Computed values

According to PBEsol, Al2As5B2Ga (R3m) has a mean atomic volume of 19 A^3/atom.

According to PBEsol, CuFe2Rh3 (P-3m1) has a mean atomic volume of 13 A^3/atom.

According to PET-OMat-S (machine-learned potential), Ag2Se3Sn (Cmc21) has a mean atomic volume of 29 A^3/atom.

According to r²SCAN+D3(BJ)-ATM, KSe2Tl (I4/mcm) has a mean atomic volume of 29 A^3/atom.

According to PBEsol, HfMoO4 (I41/amd) has a mean atomic volume of 10 A^3/atom.

According to r²SCAN+D3(BJ), AsP3Sb2 (Cm) has a mean atomic volume of 25 A^3/atom.

According to r2SCAN, Al2TaTi (P4/mmm) has a mean atomic volume of 16 A^3/atom.

At the SevenNet-0 (machine-learned potential) level, YAlO3 (Pnma) shows a mean atomic volume of 10 A^3/atom. In the lab, YAlO3 (P63/mmc) shows a volume of 12.34 Å³/atom (diffraction).

According to PBEsol, Na2S4SbSc (P2/m) has a mean atomic volume of 21 A^3/atom.

According to PET-OMat-S (machine-learned potential), CoRu5Ta4 (C2/m) has a mean atomic volume of 15 A^3/atom.

According to PET-OMat-S (machine-learned potential), CaPdPt2Sr3 (R3m) has a mean atomic volume of 28 A^3/atom.

At the PBEsol level, Cu2GeS2Se (Cc) shows a mean atomic volume of 19 A^3/atom.